Calculated properties

compound & symmetry & case & method & volume [Å³ per atom] & experiment \\
\hline
Au3Cu3Sn5Bi & P3m1 & - & PBEsol & 20.8 & - \\
Ta$_{2}$Nb$_{3}$N$_{5}$ & No. 12 & - & MACE-MPA-0 (machine-learned potential) & 11.3 & - \\
wurtzite MgS & P63mc & started as wurtzite & PBEsol & 22.5 & MgS (Fm-3m): volume 17.61 Å³/atom (diffraction) \\
HgMgSe$_{2}$ & No. 160 & - & r2SCAN & 27.9 & - \\
NbWAl$_{6}$ & No. 123 & pressure: 12 GPa & r2SCAN+SOC & 14.3 & - \\
AlB$_{7}$P$_{8}$ & No. 25 & - & SevenNet-0+D3(BJ) (machine-learned potential) & 16.4 & - \\
Nb & Im-3m & at 6 GPa & SevenNet-l3i5 (machine-learned potential) & 17.7 & Nb (Im-3m) at ambient pressure: volume 18.07 Å³/atom (diffraction) \\
TaNb$_{3}$CN$_{3}$ & No. 25 & uniaxially strained by +1% along [001] & PBEsol & 10.8 & - \\